First-principles data

r²SCAN predicts that MnSe (space group No. 166) has a largest local magnetic moment (spin contribution) of 4.349 μB.
r²SCAN predicts that vacancy-ordered double perovskite Cs₂MoCl₆(111) (t_film = 12.2 Å) has a largest local magnetic moment (spin contribution) of 1.371 μB.
vdW-DF-cx gives HfVO₄(001) (space group No. 4) (t_film = 9.9 Å) a largest local magnetic moment (spin contribution) of 1.075 μB.
PBE gives Fe₂TaVO₈ (space group No. 38) a largest local magnetic moment (spin contribution) of 4.003 μB and a FeVO₄–FeTaO₄ mixing energy (Cmcm endmembers as reference) of 6.170 meV atom⁻¹.
r²SCAN gives the (001) surface of CrF2 (space group P21/c) (11.8 Å film) a largest local magnetic moment (spin contribution) of 3.841 μB.
PBEsol+U predicts that MgMnO2 (space group C2/m) has a largest local magnetic moment (spin contribution) of 4.596 μB.
HSE06 predicts that ordered Hf₀.₅Ti₀.₅VO₄ (space group No. 1) has a largest local magnetic moment (spin contribution) of 0.780 μB.
PBEsol gives CdCoF₄(010) (space group No. 65) (t_film = 13.9 Å) a largest local magnetic moment (spin contribution) of 2.679 μB.
PBE gives the (100) surface of TiVO4 (space group Pmn21) (4.4 Å film) a largest local magnetic moment (spin contribution) of 0.687 μB.
MS2 gives B2 CoFe (space group Pm-3m) a largest local magnetic moment (spin contribution) of 2.905 μB. When it is measured, the ordered moment is 2.9 μB (for Fe, ordered alloy, neutron diffraction and magnetometer).
HSE06 gives a neutral vacant As site in ordered AlP₀.₅As₀.₅ (space group No. 156) (biaxially strained by +1.2% in the (0001) plane, cell of 36 atoms) a largest local magnetic moment (spin contribution) of 0.118 μB.
PBEsol predicts that Sn on the Mo site (site 1 of 2) in ordered W₀.₂₅Mo₀.₇₅Se₂ (space group No. 187) (1 out of 9) has a largest local magnetic moment (spin contribution) of 0.000 μB.
r²SCAN predicts that CuCrS₂ (space group No. 160) (with +3% equibiaxial strain applied parallel to (0001)) has a largest local magnetic moment (spin contribution) of 3.044 μB. In experiments on unstrained CuCrS2 (R3m), the ordered moment is 2.37 μB (for Cr, by neutron diffraction).
PBE gives Mn₂CoAl (space group No. 216) (remark: doubtful: the moment doesn't fit the electron count, so bands are partly filled on this k-mesh) a largest local magnetic moment (spin contribution) of 3.142 μB.
r²SCAN predicts that NiHfO₃ (space group No. 148) has a largest local magnetic moment (spin contribution) of 1.671 μB.
PBEsol gives Nb on the Zr site (8-fold site) in ordered Zr₀.₇₅Ti₀.₂₅O₂ (space group No. 121) (1 out of 12) (remark: doubtful: two programs disagree under PBEsol) a largest local magnetic moment (spin contribution) of 0.664 μB.